Computed values

Formula & Space group & System & Functional & Remark & Result & measured \\
\hline
CaCu3Ti4O12 & Im-3 & - & DFT-PBEsol & doubtful & largest spin moment on one atom 0.001 μB & ordered moment 0.796 μB (for Cu, at 2 K, by neutron diffraction, on a single crystal) \\
ordered Ga$_{0.6}$Al$_{0.4}$N & R3m & Va$_{\mathrm{Al}}^{×}$ defect (site 2 of 2), simulation box of 40 atoms & DFT-PBEsol & - & largest spin moment on one atom 0.428 μB & - \\
O'3-NaNiO2 & C2/m & (100) surface, 10.1 Å film & optB88-vdW & - & largest spin moment on one atom 0.744 μB & - \\
hexagonal Gd2O3 & P-3m1 & (0001) surface, 11.7 Å film & DFT-r2SCAN & - & largest spin moment on one atom 6.752 μB & - \\
(11-20)-oriented CoNaOTe surface & R3m & t$_{film}$ = 6.5 Å & DFT-PBEsol & doubtful: the cells may differ in a second way, such as a distortion that only some of them made, so their differences needn't come from the stated change & largest spin moment on one atom 1.283 μB & - \\
F$_{12}$MnSb$_2$ & P-1 & ultrathin sheet, 2 monolayers & rVV10 & - & largest spin moment on one atom 4.144 μB & - \\
VNbAs2Cl2 & P2/m & Ta substituting for Nb, 1 in 4 & DFT-r2SCAN & doubtful: the cell may not be fully relaxed & largest spin moment on one atom 1.878 μB & - \\
HfO$_8$TiV$_2$ & Cm & - & PBEsol+U & - & largest spin moment on one atom 1.011 μB & - \\
AgCr$_4$InSe$_8$ & F-43m & - & DFT-PBEsol & - & largest spin moment on one atom 2.767 μB & - \\
cerium hexaboride & Pm-3m & - & WC & - & largest spin moment on one atom 1.312 μB & ordered moment 0.7 μB (CaB6 type, for Ce, 1.3 K) \\
CoTiO3 & R-3 & - & PBEsol+U & - & largest spin moment on one atom 2.634 μB & ordered moment 3.08 μB (for Co, at 1.5 K, by neutron diffraction, on a powder) \\
AlGaO$_3$ & P-1 & Pb$_{\mathrm{Al}}$ defect, substituted fraction x = 1/6 & DFT-r2SCAN & - & largest spin moment on one atom 0.184 μB & - \\
BiCr$_2$O$_6$Sb & R3 & - & PBE+U & - & largest spin moment on one atom 3.003 μB & - \\
La$_3$O$_6$V & P-62m & - & LDA+U & - & largest spin moment on one atom 1.776 μB & - \\
rocksalt nickel oxide & - & Li$_{\mathrm{Ni}}$ defect, 12.5% Li doping & DFT (LDA) & not the ground state; doubtful & largest spin moment on one atom 1.363 μB & - \\
rhombohedral perovskite lanthanum chromite & - & - & DFT-PBE & - & largest spin moment on one atom 2.237 μB & LaCrO3 (orthorhombic perovskite, Pnma): ordered moment 2.5 μB (for Cr, neutron diffraction) \\
(100)-oriented As$_2$CoNiSr surface & I-4m2 & t$_{film}$ = 6.0 Å & DFT-PBE & doubtful & largest spin moment on one atom 0.000 μB & - \\
ScAl2N3 & P-3m1 & C substituting for N (next to 1 Al and 4 Sc), 1 in 18 & PW91 & - & largest spin moment on one atom 0.222 μB & - \\
CuFeMn$_2$O$_6$ & R3 & - & DFT-r2SCAN & - & largest spin moment on one atom 3.668 μB & - \\
CdMnO$_7$V$_2$ & C2 & - & AM05 & not the ground state & largest spin moment on one atom 4.229 μB & - \\
Br$_4$Cr$_4$O$_3$S & - & ultrathin sheet & DFT (LDA) & - & largest spin moment on one atom 2.821 μB; energy of mixing from CrSBr and CrOBr as such sheets 89.39 meV/atom & - \\
manganese selenate & Cmcm & - & RPBE & not the ground state & largest spin moment on one atom 4.388 μB & ordered moment 4.76 μB (α, NiSO4 type, for Mn, 5 K, neutron diffraction) \\
(001)-oriented iron surface & Fm-3m & t$_{film}$ = 6.8 Å & DFT-PBE & doubtful & largest spin moment on one atom 2.649 μB & - \\
Na14Mn2O9 & P-3 & - & SCAN & - & largest spin moment on one atom 4.351 μB & - \\
Mg$_3$MnO$_4$ & C2/m & - & PBE+U & - & largest spin moment on one atom 4.605 μB & - \\
C$_2$CoN$_2$S$_2$ & C2/m & ultrathin sheet, 3 monolayers & rVV10 & - & largest spin moment on one atom 0.756 μB & - \\
NiCO3 & R-3c & - & r²SCAN+rVV10 & - & largest spin moment on one atom 1.690 μB & ordered moment 1.9 μB (for Ni, at 4.5 K, by neutron diffraction, on a powder) \\
LaMnAs & P4/nmm & (100) surface, 4.0 Å film & DFT-PBEsol & - & largest spin moment on one atom 0.928 μB & - \\
ordered In$_{1.5}$Ga$_{0.5}$O$_3$ & R3 & Zn$_{\mathrm{In}}$ defect (site 1 of 3), substituted fraction x = 1/12 & DFT-PBEsol & - & largest spin moment on one atom 0.099 μB & - \\
cobalt chloride & P-3m1 & ultrathin sheet, 1-layer & HSEsol & - & largest spin moment on one atom 2.656 μB & - \\
CeLaO$_2$Te & I4mm & - & DFT-HSE06 & - & largest spin moment on one atom 0.963 μB & - \\
(11-20)-oriented ordered MnS$_{0.5}$Se$_{0.5}$ surface & P3m1 & t$_{film}$ = 4.0 Å & DFT-PBEsol & not the ground state & largest spin moment on one atom 4.104 μB & - \\